Calculations on Cs2Rb2HgSb2 (R-3m) (+2% biaxial strain in the (0001) plane) with DFT-HSE06 yield an electron effective mass of 0.27 mₑ. Calculations on Mo₂W₂SeTe₇ (P3m1) with DFT (LDA) yield an electron effective mass of 0.76 mₑ. Calculations on Mg₇Se₅Te₂ (R3m) with DFT-PBEsol yield an electron effective mass of 0.18 mₑ. With mBEEF, we obtain for Ta₂AlYO₈ (I4̄) an electron effective mass of 1.30 mₑ. With v2-sregTM, we obtain for Ga₂B₂P₃Sb (R3m) (remark: doubtful) an electron effective mass of 0.23 mₑ. Calculations on Si₄SO₇ (R3) with DFT-r2SCAN yield an electron effective mass of 0.33 mₑ. Calculations on CdB₂O₄ (cadmium metaborate) (I4/m) (lattice parameters set to MgB₂O₄ values) with PBEsol+D3(BJ) yield an electron effective mass of 0.57 mₑ. With DFT-r2SCAN, we obtain for Tb2O2S (I4/mmm) (remark: doubtful) an electron effective mass of 6.43 mₑ. With DFT-HSE06, we obtain for TaCdNO₂ (P4mm) an electron effective mass of 0.31 mₑ. Calculations on PtSeO₄ (Cmcm) (7.5 GPa) with DFT (LDA) yield an electron effective mass of 0.59 mₑ. Calculations on SO₂Cl₂ (sulfuryl dichloride) (Fdd2) (1 GPa) with HSE06+D3 yield an electron effective mass of 1.59 mₑ. In the lab, InGaP2 (alloy, F-43m) shows an electron mass of 0.092 m_e (film, optically detected cyclotron resonance). With DFT-r2SCAN, we obtain for InGaP2 (P3m1) (-1.5% biaxial strain in the (0001) plane) an electron effective mass of 0.12 mₑ. With DFT (LDA), we obtain for Mg2SnS4 (Cmc21) an electron effective mass of 0.45 mₑ. Calculations on TeAsI (C2) with vdW-DF-cx yield an electron effective mass of 0.35 mₑ. With DFT (LDA), we obtain for C₃H₅NTe₂ (P1̄) an electron effective mass of 0.90 mₑ. Calculations on PdRbCsSi₂ (P3m1) with DFT-HSE06 yield an electron effective mass of 0.38 mₑ. Calculations on YRbO₂ (R3̄m) (strained +2.25% in shear between [112̄0] and [11̄00]) with DFT (LDA) (remark: doubtful) yield an electron effective mass of 0.55 mₑ. With DFT-PBEsol, we obtain for NiPt₂Hf₃Si₃ (Imm2) an electron effective mass of 0.90 mₑ. Calculations on C₆H₉N₃S₂ (P2₁) (-3% biaxial strain parallel to (001)) with rVV10 (remark: doubtful) yield an electron effective mass of 2.22 mₑ. With DFT-HSE06, we obtain for CaSrO₂ (R3̄m) (-1% biaxial strain parallel to (0001)) an electron effective mass of 0.52 mₑ. Calculations on Rb2SiF6 (Fm-3m) with DFT (LDA) yield an electron effective mass of 0.52 mₑ. Calculations on alpha-silver antimony disulfide (C2/c) (+2.4% biaxial strain parallel to (100)) with DFT-PBEsol yield an electron effective mass of 0.67 mₑ. Calculations on Sr3CoC3P2N (Pm) with DFT-HSE06 yield an electron effective mass of 1.83 mₑ. Calculations on Nb₁₃LiO₃₃ (C2/m) (strained +2.25% in shear between [100] and [010]) with DFT-HSE06 (remark: doubtful: the cells may differ in a second way, such as a distortion that only some of them made, so their differences needn't come from the stated change) yield an electron effective mass of 0.85 mₑ. With DFT-HSE06, we obtain for SbB₄N₅ (I4̄) an electron effective mass of 0.56 mₑ. With DFT-PBEsol, we obtain for LuSiNO2 (Imma) an electron effective mass of 0.53 mₑ. Calculations on AlNaSiSe₄ (I4̄) with DFT-HSE06 yield an electron effective mass of 0.31 mₑ. With DFT-r2SCAN, we obtain for ZrTiO₄ (zirconium titanate) (Pmmm) (+1.2% uniaxial deformation along [010]) an electron effective mass of 0.95 mₑ. Calculations on CsHgScF6 (P312) with DFT-r2SCAN yield an electron effective mass of 0.95 mₑ. With DFT-r2SCAN, we obtain for Zr₃GeO₈ (I4̄2m) (1.5 GPa) an electron effective mass of 1.30 mₑ. Calculations on HgCsN₃O₆ (R3) (-4.5% biaxial strain parallel to (0001)) with PBEsol+D3(BJ) yield an electron effective mass of 0.38 mₑ. With HSE12, we obtain for C₁₄H₈S₂ (P2₁/c) an electron effective mass of 1.92 mₑ.